Simulation summary

[PBE] KZnP (space group P6₃/mmc), +1% equibiaxial strain in (0001): lattice parameter a = 4.135 Å, theoretical density = 2.990 g/cm³, average distance from each atom to its closest neighbor = 2.754 Å, minimum first-shell coordination distance d_min of K = 3.486 Å, largest K–ligand distance in the first coordination shell = 3.486 Å; vs measured: unstrained KZnP (P63/mmc): a = 4.09, c = 10.14 Å (diffraction)
[PBE+D3(BJ)] MoWS₄ (space group P6̄m2): lattice parameter a = 3.151 Å, lattice constant c = 12.10 Å, theoretical density = 6.512 g/cm³, average distance from each atom to its closest neighbor = 2.403 Å, minimum first-shell coordination distance d_min of W = 2.407 Å, largest W–ligand distance in the first coordination shell = 2.407 Å
[PBEsol] NbPS (space group Immm), uniaxially strained by +1% along [100]: lattice parameter a = 3.430 Å, cell length b = 4.679 Å, lattice constant c = 11.85 Å, theoretical density = 5.449 g/cm³, average distance from each atom to its closest neighbor = 2.448 Å, minimum first-shell coordination distance d_min of P = 2.225 Å; vs measured: NbPS (Immm): a = 3.438, b = 4.725, c = 11.88 Å (diffraction, on the paper's own axes); unstrained NbPS (Immm): density 5.29 g/cm³ (powder)
[PBE+D3(BJ)] SnSSe (space group Cc): lattice parameter a = 7.915 Å, cell length b = 7.941 Å, lattice constant c = 6.591 Å, theoretical density = 4.517 g/cm³, average distance from each atom to its closest neighbor = 2.473 Å, conventional-cell β = 125.4 degrees
[PBE] high quartz (silicon dioxide): lattice parameter a = 5.106 Å, lattice constant c = 5.585 Å, theoretical density = 2.374 g/cm³, average distance from each atom to its closest neighbor = 1.623 Å, minimum first-shell coordination distance d_min of Si = 1.623 Å, largest Si–ligand distance in the first coordination shell = 1.623 Å; vs measured: a = 5.01, c = 5.446 Å (β-quartz), density 2.53 g/cm³ (β-quartz)
[r2SCAN] phosgenite-type Pb₂CO₃Br₂, at 2.5 GPa: lattice parameter a = 8.227 Å, lattice constant c = 9.000 Å, theoretical density = 6.916 g/cm³, average distance from each atom to its closest neighbor = 2.013 Å, minimum first-shell coordination distance d_min of Br = 3.098 Å, largest Br–ligand distance in the first coordination shell = 3.949 Å; vs measured: Pb2CO3Br2 (phase not stated) at ambient pressure: density 6.55 g/cm³ (single crystal, 288 K, synthetic tetragonal crystals, specific gravity); Pb2CO3Br2 (phosgenite type, P4/mbm) at ambient pressure: a = 8.36, c = 9.08 Å
[PBE+D3(BJ)] bulk Janus 3R-MoSSe, at 1 GPa: lattice parameter a = 3.206 Å, lattice constant c = 18.13 Å, theoretical density = 6.388 g/cm³, average distance from each atom to its closest neighbor = 2.440 Å, minimum first-shell coordination distance d_min of Se = 2.521 Å, largest Se–ligand distance in the first coordination shell = 2.521 Å
[PBEsol] MgZnO₂ (space group R3̄m), uniaxially strained by -1% along [0001]: lattice parameter a = 3.014 Å, lattice constant c = 14.47 Å, theoretical density = 5.322 g/cm³, average distance from each atom to its closest neighbor = 2.108 Å, minimum first-shell coordination distance d_min of O = 2.098 Å, largest O–ligand distance in the first coordination shell = 2.137 Å
[PBE] Sn3Ge2Si9 (space group R3m): lattice parameter a = 4.039 Å, lattice constant c = 70.58 Å, theoretical density = 3.768 g/cm³, average distance from each atom to its closest neighbor = 2.450 Å
[PBEsol] Bi2AlFeO6 (space group R3), -3% uniaxial strain along [0001] (remark: not the ground state): lattice parameter a = 5.501 Å, lattice constant c = 13.15 Å, theoretical density = 8.626 g/cm³, average distance from each atom to its closest neighbor = 2.003 Å, minimum first-shell coordination distance d_min of Bi = 2.338 Å, largest Bi–ligand distance in the first coordination shell = 2.431 Å
[PBEsol] Pr2O3 (space group P-3m1): lattice parameter a = 3.780 Å, lattice constant c = 5.858 Å, theoretical density = 7.554 g/cm³, average distance from each atom to its closest neighbor = 2.342 Å, minimum first-shell coordination distance d_min of Pr = 2.277 Å, largest Pr–ligand distance in the first coordination shell = 2.604 Å; vs measured: a = 3.859, c = 6.008 Å (trigonal), density 7.07 g/cm³ (hexagonal, printed as relative density)
[rev-vdW-DF2] AlB₃N₄ (space group Pmm2), at 6 GPa: lattice parameter a = 2.613 Å, cell length b = 5.680 Å, lattice constant c = 9.350 Å, theoretical density = 2.763 g/cm³, average distance from each atom to its closest neighbor = 1.475 Å, minimum first-shell coordination distance d_min of B = 1.410 Å
[PBEsol] Ga₄P₂SbAs (space group Cm), +2.4% equibiaxial strain in (001): lattice parameter a = 15.20 Å, cell length b = 4.087 Å, lattice constant c = 6.872 Å, theoretical density = 4.775 g/cm³, average distance from each atom to its closest neighbor = 2.430 Å, minimum first-shell coordination distance d_min of P = 2.344 Å
[PBEsol] tetragonal PTO, uniaxially strained by +2.4% along [110]: lattice parameter a = 3.925 Å, theoretical density = 8.028 g/cm³, average distance from each atom to its closest neighbor = 2.013 Å, minimum first-shell coordination distance d_min of O = 1.786 Å, largest O–ligand distance in the first coordination shell = 1.983 Å; vs measured: unstrained PbTiO3 (P4mm): density 7.9 g/cm³ (single crystal); unstrained PbTiO3 (tetragonal, P4mm): a = 3.897, c = 4.144 Å
[PBEsol] tetragonal BaTiO3 (space group P4mm), at 2 GPa: lattice parameter a = 3.949 Å, lattice constant c = 3.999 Å, theoretical density = 6.209 g/cm³, average distance from each atom to its closest neighbor = 2.090 Å, minimum first-shell coordination distance d_min of Ba = 2.769 Å, largest Ba–ligand distance in the first coordination shell = 2.852 Å; vs measured: BaTiO3 (perovskite, P4mm) at ambient pressure: density 6.02 g/cm³; BaTiO3 (tetragonal perovskite, P4mm) at ambient pressure: a = 3.99, c = 4.03 Å
[PBE] WO3 (space group P-421m): lattice parameter a = 7.654 Å, lattice constant c = 3.919 Å, theoretical density = 6.708 g/cm³, average distance from each atom to its closest neighbor = 1.810 Å, shortest distance between tungsten and a neighbouring atom = 1.789 Å; vs measured: WO3 (P21/c): density 7.16 g/cm³ (crystalline, approximate)